DFT results

| formula | symmetry | system | theory | remark | result | experiment |
|---|---|---|---|---|---|---|
| Zr2CB | #164 | - | GGA-PBE | - | density of states within about 0.2 eV of the Fermi level 0.412 states/eV per atom; mean Fermi velocity 5.140 10⁵ m/s | - |
| NaTl-type LiZn | - | - | DFT-LDA | - | density of states within about 0.2 eV of the Fermi level 0.296 states/eV per atom; mean Fermi velocity 10.29 10⁵ m/s | - |
| rock-salt HfN | Fm-3m | at 6 GPa | DFT-LDA | - | density of states within about 0.2 eV of the Fermi level 0.287 states/eV per atom; mean Fermi velocity 11.43 10⁵ m/s | - |
| A15 trivanadium silicide | #223 | in the V3Ge lattice | DFT-LDA | - | density of states within about 0.2 eV of the Fermi level 1.550 states/eV per atom | - |
| V3N | #182 | in the Ni3N lattice | GGA-PBE | - | density of states within about 0.2 eV of the Fermi level 1.079 states/eV per atom | - |
| γ-titanium aluminide | #123 | - | r2SCAN meta-GGA | - | density of states within about 0.2 eV of the Fermi level 0.795 states/eV per atom; mean Fermi velocity 4.098 10⁵ m/s; Drude plasma energy (mean over directions) 4.984 eV; Drude plasma energy (in the basal plane) 5.179 eV; Drude plasma energy (along c) 4.572 eV; resistivity times mean free path, ρλ (mean over directions) 9.216 10⁻¹⁶ Ω m² | - |
| Pt | Fm-3m | - | BLYP | - | density of states within about 0.2 eV of the Fermi level 2.063 states/eV per atom; mean Fermi velocity 3.648 10⁵ m/s; Drude plasma energy (mean over directions) 7.958 eV; resistivity times mean free path, ρλ (mean over directions) 3.787 10⁻¹⁶ Ω m² | plasma energy 6.6 eV (300 K, infrared Drude fit) |
| cubic rhenium trioxide | - | at 5 GPa | GGA-PBE | doubtful | density of states within about 0.2 eV of the Fermi level 0.213 states/eV per atom | - |
| BaAu5 | P6/mmm | - | GGA-PBE | - | density of states within about 0.2 eV of the Fermi level 0.430 states/eV per atom | - |
| ZrIrSi3 | #107 | in the LaIrSi3 lattice | r2SCAN+rVV10 | - | density of states within about 0.2 eV of the Fermi level 0.404 states/eV per atom | - |
| C15 TaV2 | - | biaxial ε_∥ = +2%, (001) plane | GGA-PBEsol | - | density of states within about 0.2 eV of the Fermi level 1.243 states/eV per atom; Drude plasma energy (mean over directions) 3.368 eV; Drude plasma energy (in the basal plane) 3.254 eV; Drude plasma energy (along c) 3.584 eV; resistivity times mean free path, ρλ (mean over directions) 9.562 10⁻¹⁶ Ω m²; resistivity times mean free path, ρλ (in the basal plane) 10.36 10⁻¹⁶ Ω m² | - |
| Ir2CuAl | P3m1 | - | r2SCAN meta-GGA | - | density of states within about 0.2 eV of the Fermi level 0.794 states/eV per atom; mean Fermi velocity 2.879 10⁵ m/s; shear modulus (Hill average) 120.2 GPa; Young's modulus (Hill average) 308.3 GPa; elastic constant C11 432.6 GPa; elastic constant C12 150.1 GPa | - |
| TaTiC2 | #166 | - | LAK | - | density of states within about 0.2 eV of the Fermi level 0.267 states/eV per atom; mean Fermi velocity 7.503 10⁵ m/s | - |
| Be | P63/mmc | - | DFT-LDA | - | density of states within about 0.2 eV of the Fermi level 0.059 states/eV per atom; Drude plasma energy (mean over directions) 5.628 eV; Drude plasma energy (in the basal plane) 6.024 eV; Drude plasma energy (along c) 4.738 eV; resistivity times mean free path, ρλ (mean over directions) 19.47 10⁻¹⁶ Ω m²; resistivity times mean free path, ρλ (in the basal plane) 17.38 10⁻¹⁶ Ω m² | - |
| vanadium(II) fluoride | #225 | - | GGA-PBEsol | - | density of states within about 0.2 eV of the Fermi level 0.654 states/eV per atom; mean Fermi velocity 1.920 10⁵ m/s; spin polarisation near the Fermi level 100 %; largest spin moment on one atom 2.371 μB | - |
| L11 PtAg | #166 | - | DFT-LDA | - | density of states within about 0.2 eV of the Fermi level 0.417 states/eV per atom; mean Fermi velocity 8.207 10⁵ m/s | - |
| TiTaCu2 | #187 | - | vdW-DF-cx | - | density of states within about 0.2 eV of the Fermi level 1.018 states/eV per atom; mean Fermi velocity 2.664 10⁵ m/s | - |
| hexagonal niobium diboride | - | - | GGA-PBEsol | - | density of states within about 0.2 eV of the Fermi level 0.333 states/eV per atom; mean Fermi velocity 8.294 10⁵ m/s; Drude plasma energy (mean over directions) 8.516 eV; Drude plasma energy (in the basal plane) 8.450 eV; Drude plasma energy (along c) 8.647 eV; resistivity times mean free path, ρλ (mean over directions) 6.045 10⁻¹⁶ Ω m² | - |
| delta′-niobium nitride | - | biaxial ε_∥ = -2%, (0001) plane | r2SCAN meta-GGA | - | density of states within about 0.2 eV of the Fermi level 0.162 states/eV per atom; mean Fermi velocity 4.354 10⁵ m/s; Drude plasma energy (mean over directions) 2.918 eV; Drude plasma energy (in the basal plane) 2.749 eV; Drude plasma energy (along c) 3.228 eV; resistivity times mean free path, ρλ (mean over directions) 27.74 10⁻¹⁶ Ω m² | NbN (Fm-3m): plasma energy 9.15 eV (film, Drude-Lorentz fit to a published dielectric function), plasma energy 7.17 eV (film, 295 K, Drude-Lorentz fit to published optical spectra), plasma energy 10.6 eV (film, ellipsometry) |
| lithium | #225 | - | rVV10 | - | density of states within about 0.2 eV of the Fermi level 0.494 states/eV per atom; mean Fermi velocity 7.909 10⁵ m/s; shear modulus (Hill average) 5.89 GPa; Young's modulus (Hill average) 15.58 GPa; elastic constant C11 17.09 GPa; elastic constant C12 13.30 GPa | Li (bcc, Im-3m): shear modulus 4.3 GPa, Young's modulus 11.5 GPa |
| TiRuAgAl | I-4m2 | - | r2SCAN meta-GGA | - | density of states within about 0.2 eV of the Fermi level 0.612 states/eV per atom; mean Fermi velocity 3.710 10⁵ m/s; Drude plasma energy (mean over directions) 4.460 eV; Drude plasma energy (in the basal plane) 4.732 eV; Drude plasma energy (along c) 3.861 eV; resistivity times mean free path, ρλ (mean over directions) 11.52 10⁻¹⁶ Ω m² | - |
| ScCu2 | #139 | - | r2SCAN meta-GGA | - | density of states within about 0.2 eV of the Fermi level 0.354 states/eV per atom; mean Fermi velocity 5.331 10⁵ m/s | - |
| beta-lithium aluminide | #227 | +1% uniaxial deformation along [110] | r2SCAN meta-GGA | - | density of states within about 0.2 eV of the Fermi level 0.134 states/eV per atom; energy relative to the unstrained cell 0.421 meV/atom; uniaxial stress, positive in tension 0.878 GPa | - |
| NbGeSb | #129 | - | GGA-PBEsol | - | density of states within about 0.2 eV of the Fermi level 0.260 states/eV per atom; Drude plasma energy (mean over directions) 2.240 eV; Drude plasma energy (in the basal plane) 2.268 eV; Drude plasma energy (along c) 2.183 eV; resistivity times mean free path, ρλ (mean over directions) 42.27 10⁻¹⁶ Ω m²; resistivity times mean free path, ρλ (in the basal plane) 39.10 10⁻¹⁶ Ω m² | - |